LaNbSe4 [P2/c] was studied in PET-MAD, harmonic, on a structure that the potential relaxed and DFT didn't, where its wavenumber of the lowest-lying q = 0 optical phonon computed with an ML potential (negative for an unstable mode) equals 50 cm⁻¹, its ω_max(Γ) (MLIP, no LO-TO splitting) equals 286 cm⁻¹, its minimum phonon frequency over cell-doubling q-points with a machine-learned interatomic potential (negative values denote imaginary frequencies) equals 27 cm⁻¹, its largest imaginary phonon frequency from a machine-learning potential (given as negative, 0 if none) equals 0 cm⁻¹, its maximum phonon frequency (machine-learning potential) equals 309 cm⁻¹ and its average phonon frequency from a machine-learning interatomic potential equals 142 cm⁻¹.
trigonal Bi₄As₂S₃ [P3̄m1] was studied in PET-MAD, harmonic, on a structure that the potential relaxed and DFT didn't, where its wavenumber of the lowest-lying q = 0 optical phonon computed with an ML potential (negative for an unstable mode) equals 14 cm⁻¹, its ω_max(Γ) (MLIP, no LO-TO splitting) equals 245 cm⁻¹, its minimum phonon frequency over cell-doubling q-points with a machine-learned interatomic potential (negative values denote imaginary frequencies) equals 10 cm⁻¹, its largest imaginary phonon frequency from a machine-learning potential (given as negative, 0 if none) equals 0 cm⁻¹, its maximum phonon frequency (machine-learning potential) equals 245 cm⁻¹ and its average phonon frequency from a machine-learning interatomic potential equals 124 cm⁻¹.
Within PET-MAD, harmonic, on a structure that the potential relaxed and DFT didn't, monoclinic strontium scandium rhodium sulfide SrScRhS₄ [P2₁/m] is found to have a wavenumber of the lowest-lying q = 0 optical phonon computed with an ML potential (negative for an unstable mode) of 36 cm⁻¹, an ω_max(Γ) (MLIP, no LO-TO splitting) of 388 cm⁻¹, a minimum phonon frequency over cell-doubling q-points with a machine-learned interatomic potential (negative values denote imaginary frequencies) of 21 cm⁻¹, a largest imaginary phonon frequency from a machine-learning potential (given as negative, 0 if none) of 0 cm⁻¹, a maximum phonon frequency (machine-learning potential) of 390 cm⁻¹ and an average phonon frequency from a machine-learning interatomic potential of 215 cm⁻¹.
monoclinic vanadium oxide V₂O₅ [C2/m] was studied in a learned potential, harmonic, on a structure that the potential relaxed and DFT didn't, where its wavenumber of the lowest-lying q = 0 optical phonon computed with an ML potential (negative for an unstable mode) equals 18 cm⁻¹, its ω_max(Γ) (MLIP, no LO-TO splitting) equals 1083 cm⁻¹, its minimum phonon frequency over cell-doubling q-points with a machine-learned interatomic potential (negative values denote imaginary frequencies) equals 12 cm⁻¹, its largest imaginary phonon frequency from a machine-learning potential (given as negative, 0 if none) equals 0 cm⁻¹, its maximum phonon frequency (machine-learning potential) equals 1085 cm⁻¹ and its average phonon frequency from a machine-learning interatomic potential equals 420 cm⁻¹. Measurements on V2O5 (Pmmn) find a highest zone-centre phonon of 992 cm⁻¹ (Raman spectroscopy).
Within PET-OMat, harmonic, on a structure that the potential relaxed and DFT didn't, hexagonal intermetallic Na₂TcPb [P6̄m2] is found to have a wavenumber of the lowest-lying q = 0 optical phonon computed with an ML potential (negative for an unstable mode) of 4 cm⁻¹, an ω_max(Γ) (MLIP, no LO-TO splitting) of 249 cm⁻¹, a minimum phonon frequency over cell-doubling q-points with a machine-learned interatomic potential (negative values denote imaginary frequencies) of 2 cm⁻¹, a largest imaginary phonon frequency from a machine-learning potential (given as negative, 0 if none) of 0 cm⁻¹, a maximum phonon frequency (machine-learning potential) of 249 cm⁻¹ and an average phonon frequency from a machine-learning interatomic potential of 110 cm⁻¹.
MgMnScO4 [P2/m] was studied in PET-OMat, harmonic, on a structure that the potential relaxed and DFT didn't, where its wavenumber of the lowest-lying q = 0 optical phonon computed with an ML potential (negative for an unstable mode) equals 109 cm⁻¹, its ω_max(Γ) (MLIP, no LO-TO splitting) equals 653 cm⁻¹, its minimum phonon frequency over cell-doubling q-points with a machine-learned interatomic potential (negative values denote imaginary frequencies) equals 70 cm⁻¹, its largest imaginary phonon frequency from a machine-learning potential (given as negative, 0 if none) equals 0 cm⁻¹, its maximum phonon frequency (machine-learning potential) equals 664 cm⁻¹ and its average phonon frequency from a machine-learning interatomic potential equals 358 cm⁻¹.
monoclinic Hf₂CO₂ [P2₁/m] was studied in PET-MAD, harmonic, on a structure that the potential relaxed and DFT didn't, where its wavenumber of the lowest-lying q = 0 optical phonon computed with an ML potential (negative for an unstable mode) equals 22 cm⁻¹, its ω_max(Γ) (MLIP, no LO-TO splitting) equals 698 cm⁻¹, its minimum phonon frequency over cell-doubling q-points with a machine-learned interatomic potential (negative values denote imaginary frequencies) equals 10 cm⁻¹, its largest imaginary phonon frequency from a machine-learning potential (given as negative, 0 if none) equals 0 cm⁻¹, its maximum phonon frequency (machine-learning potential) equals 731 cm⁻¹ and its average phonon frequency from a machine-learning interatomic potential equals 359 cm⁻¹.
orthorhombic intermetallic Y₂NiBi₄ [Pccm] was studied in PET-MAD, harmonic, on a structure that the potential relaxed and DFT didn't, where its wavenumber of the lowest-lying q = 0 optical phonon computed with an ML potential (negative for an unstable mode) equals 27 cm⁻¹, its ω_max(Γ) (MLIP, no LO-TO splitting) equals 169 cm⁻¹, its minimum phonon frequency over cell-doubling q-points with a machine-learned interatomic potential (negative values denote imaginary frequencies) equals 17 cm⁻¹, its largest imaginary phonon frequency from a machine-learning potential (given as negative, 0 if none) equals 0 cm⁻¹, its maximum phonon frequency (machine-learning potential) equals 175 cm⁻¹ and its average phonon frequency from a machine-learning interatomic potential equals 93 cm⁻¹.